| formula | symmetry | system | functional | remark | calculated minimum direct band gap [eV] | lab value |
|---|---|---|---|---|---|---|
| Ag3FrP2Rb2 | R-3m | - | rev-vdW-DF2 | - | 1.332 | - |
| InSnS3 | P-31m | on the lattice of InGeS3 | r2SCAN+D3(BJ) | - | 1.504 | - |
| AgAlO8Se2 | C2/m | - | LAK | - | 2.625 | - |
| BrH2La | R-3m | under 4.5 GPa pressure | LDA (VWN)+SOC | - | 2.615 | - |
| S5Sr6Te | C2/m | with the lattice vectors of Ba6S5Te | evGW@r2SCAN | - | 4.333 | - |
| Cl5InK2 | C2 | with the lattice vectors of K2InBr5 | CAM-B3LYP+SOC | - | 7.925 | - |
| Kr (krypton) | P63/mmc | - | HSE06+D3 | - | 8.645 | Kr (solid, Fm-3m): band gap 11.7 eV (20 K, optical absorption) |
| LaPdBi | F-43m | - | B3LYP | - | 1.189 | - |
| BaLaNO | R3m | +1.5% (10-10) biaxial strain | ωB97X | - | 6.742 | - |
| MgTe (magnesium telluride) | Fm-3m | +1.5% biaxial strain parallel to (001), zero out-of-plane strain | HSE06 | - | 2.789 | unstrained MgTe (F-43m): band gap 3.5 eV (quoted in the Experimental column of Table 1) |
| ilmenite-type lithium metaniobate | - | +0.5% (0001) biaxial strain | PBEsol | - | 3.964 | unstrained LiNbO3 (R3c): smallest direct gap 3.8 eV (single crystal, optical absorption) |
| CaCs2Se2 | Ibam | - | HSE06 | - | 3.445 | - |
| Cd2MgTe3 | Cmc21 | with the lattice vectors of MgHg2Te3 | TM | - | 1.604 | - |
| Ba2BiTaO6 | R-3 | +2% biaxial strain in the (10-10) plane | PBEsol | doubtful: the cells may differ in a second way, such as a distortion that only some of them made, so their differences needn't come from the stated change | 2.349 | Ba2BiTaO6 (R-3): band gap 3.2 eV (film, 40 nm, optical absorption) |
| Cl5H2In | P1 | - | M11 | - | 10.12 | - |
| Bi2Ru3Ti2 | R3m | with the lattice vectors of Ti2Ru3Sb2 | DD-PBE0 | - | 0.929 | - |